Formula, Space group, Method, Computed VBM–CBM gap [eV], measured
triclinic vanadium tin selenide VSnSe4, P-1, HSE06+D3(BJ), 0.0, -
tetragonal sodium bismuth oxide Na3BiO4, I4/mmm, DD-r2SCANH, 2.8, "Na3BiO4 (monoclinic, P2/c): band gap = 2.61 eV (powder)"